compound, space group, system, experiment, theory, remark, result
SrZrO3, P4mm, -, SrZrO3 (Pnma): volume 13.79 Å³/atom (diffraction), DFT-r2SCAN, -, volume per atom 14 Å³/atom
CeB6, Pm-3m, -, "ordered moment 0.7 μB (CaB6 type, for Ce, 1.3 K)", DFT (LDA), -, maximum atom-resolved spin moment 1.259 μ_B
ZrGeO4, Cmmm, -, -, rigid-ion Morse (force field), -, lowest optical-branch frequency at the BZ center (negative for an imaginary mode) 137.6 cm-1
ordered In0.5GaAl0.5O3, R3, "(0001)-plane biaxial strain: -1.5%, cell clamped out of plane", -, DFT-PBE, doubtful, hole conductivity effective mass (directional harmonic mean) 1.477 m_e
AgLiSb2F12, R-3m, -, -, PET-MAD-S 1.6+D3(BJ) (machine-learned potential), -, formation enthalpy -2.5 eV per atom
VRe3, Cmmm, -, -, DFT-PBE, -, electronic density of states near the Fermi level (within about 0.2 eV) 0.914 states/eV per atom; Fermi velocity averaged over the Fermi surface 5.279 10⁵ m/s
orthorhombic Ca2Si, Pnma, -, band gap 0.9 eV (298 K), DFT-r2SCAN, -, calculated E_gap 0.4 eV
VF2, P42/mnm, -, "a = 4.8, c = 3.24 Å (rutile, X-ray diffraction), density 3.96 g/cm³ (293 K)", DFT-PBEsol, -, lattice parameter a 4.733 Å; unit-cell edge length c 3.249 Å; ρ_calc 4.059 g/cc; mean nearest-neighbor separation 2.055 Å; distance from vanadium to the closest atom in its first coordination shell 2.055 Å; first-shell V bond distance (max.) 2.075 Å